First-principles data

orthorhombic Ta$_2$NbAsP$_2$ [Amm2] (-3% strain along [001], no Poisson relaxation) was studied in MACE-MPA-0 (machine-learned potential) (remark: without LO-TO splitting), where its top optical phonon equals 325 cm⁻¹. monoclinic HfZrTaN$_3$ (hafnium zirconium tantalum nitride) [C2/c] was studied in vdW-DF3-opt2, where its volume equals 11.4 Å³ per atom. Within PBEsol, rhombohedral SrAl$_2$SnO$_6$ (strontium aluminum tin oxide) [R3] is found to have a mean electronic relative permittivity of 4.135, a long-wavelength refractive index (mean over directions) of 2.033 and a birefringence (extraordinary less ordinary index) of -0.081. rhombohedral NaBiSeTe [R3m] was studied in mBEEF, where its volume equals 29.7 Å³ per atom. 15R-SiC [R3m] (-0.8% biaxial strain in the (11-20) plane) was studied in HSE06, where its strain normal to the (11-20) plane equals 0.278 %. Nb3Ru [Fm-3m] (at 5 GPa) was studied in OFR2, where its density of states within about 0.2 eV of the Fermi level equals 0.550 states/eV per atom and its mean Fermi velocity equals 5.522 10⁵ m/s. TiRuCoGa [F-43m] (at 2 GPa) was studied in BEEF-vdW, where its lowest optical phonon at the zone centre (negative if imaginary) equals 223.0 cm⁻¹. monoclinic Ti-Al compound TiAl [Cm] was studied in PBEsol, where its density of states within about 0.2 eV of the Fermi level equals 0.535 states/eV per atom, its Drude plasma energy (mean over directions) equals 3.124 eV and its resistivity times mean free path, ρλ (mean over directions) equals 18.08 10⁻¹⁶ Ω m². tetragonal ordered Sr$_{1.5}$Ca$_{0.5}$Zn [P4/mmm] was studied in LDA, where its density of states within about 0.2 eV of the Fermi level equals 0.785 states/eV per atom. Within r2SCAN, monoclinic Mg$_2$Zn$_2$SnWO$_8$ [C2/m] (remark: without LO-TO splitting) is found to have a top optical phonon of 689 cm⁻¹. As measured, In2O3 (cubic bixbyite, Ia-3) at ambient pressure has a highest zone-centre phonon of 636.2 cm⁻¹ (single crystal, 10 K, Raman spectroscopy). In2O3 [P63/mmc] (at 4 GPa) was studied in r2SCAN (remark: without LO-TO splitting), where its top optical phonon equals 636 cm⁻¹. orthorhombic Re-Rh compound ReRh$_2$ [Cmcm] was studied in vdW-DF3-opt1, where its volume equals 13.9 Å³ per atom. GeSi5C6 [Pmm2] was studied in WC, where its computed band gap equals 1.22 eV. Within MACE-MPA-0 (machine-learned potential), monoclinic ordered Ba$_{0.5}$Sr$_{1.5}$MgSbAs [Cm] is found to have a bulk modulus of 33 GPa. CaFeBiHfO6 [R3] was studied in PBEsol (remark: not the ground state), where its net moment equals 0.50 μB per atom. Within HSE06+D3, monoclinic ordered As$_2$Se$_{1.5}$Te$_{1.5}$ [Cm] is found to have a mean distance from the As site to its 6 nearest neighbours of 2.780 Å. Within AM05, SrMg4Sc [F-43m] (+2.4% uniaxial strain along [110]) is found to have a density of states within about 0.2 eV of the Fermi level of 0.899 states/eV per atom, an energy relative to the unstrained cell of 2.519 meV/atom and a uniaxial stress, positive in tension of 1.221 GPa. Within SCAN, tetragonal MgAu$_2$SiSe$_4$ [I$\bar{4}$2m] (remark: doubtful: the gap is so narrow that the bands may be crossed or inverted) is found to have a computed band gap of 0.08 eV. orthorhombic Ca$_4$Ag$_3$AuSb$_4$ (calcium silver gold antimonide) [Imm2] was studied in SevenNet-l3i5 (machine-learned potential), where its volume equals 26.1 Å³ per atom. tetragonal Sr$_2$MnO$_2$Cl$_2$ [I4/mmm] was studied in optB86b-vdW, where its net moment equals 0.66 μB per atom. monoclinic LuBrI$_2$ [P2$_1$/m] (under biaxial strain of +0.75% in the (010) plane) was studied in mTASK, where its computed band gap equals 4.09 eV. Within r2SCAN, orthorhombic BAlNP [Pmc2$_1$] is found to have a density of states within about 0.2 eV of the Fermi level of 0.183 states/eV per atom. Within PBEsol, Ti5MoN6 [P-62m] is found to have a bulk modulus of 293 GPa. Within LAK, rhombohedral ordered In$_{0.5}$Ga$_{0.5}$P$_{0.5}$As$_{0.5}$ [R3m] (remark: doubtful: it includes the strain energy of another functional's geometry) is found to have an energy of formation of -0.44 eV per atom. Within PBEsol, cubic lithium potassium aluminum chloride LiK₂AlCl₆ [Fm3̄m] is found to have a mean electron mass of 0.54 electron masses. Within mBEEF, orthorhombic La-Ru-Zn compound La$_4$RuZn [Cmmm] (remark: doubtful: it includes the strain energy of another functional's geometry) is found to have an energy of formation of -0.15 eV per atom. In the lab, unstrained Si3N4 (amorphous) shows a band gap of 5.0 eV (stoichiometric). β-Si3N4 [P63/m] (+1.12% shear strain between [0001] and [1-100]) was studied in GFN1-xTB (tight binding), where its computed band gap equals 4.86 eV. MgSc2HfO6 [R-3] was studied in r2SCAN, where its hole mass (harmonic mean over directions) equals 2.843 m_e. Within rVV10, trigonal SeAs$_2$O$_6$F$_2$ [P$\bar{3}$] is found to have an energy of formation of -1.17 eV per atom. tetragonal AgAu$_5$TaNbS$_8$ [P$\bar{4}$m2] was studied in PBEsol (remark: doubtful), where its mean electronic relative permittivity equals 7.117 and its long-wavelength refractive index (mean over directions) equals 2.668. Within PET-OMAD-S (machine-learned potential), trigonal Pt-Cd-Cu compound Pt$_3$Cd$_2$Cu [P$\bar{3}$m1] is found to have a lowest optical phonon at the zone centre (negative if imaginary) of 40.56 cm⁻¹. Within HSE06, AgFeSe2 [I-42d] (on the lattice of AgFeS2) (remark: without LO-TO splitting) is found to have a top optical phonon of 316 cm⁻¹.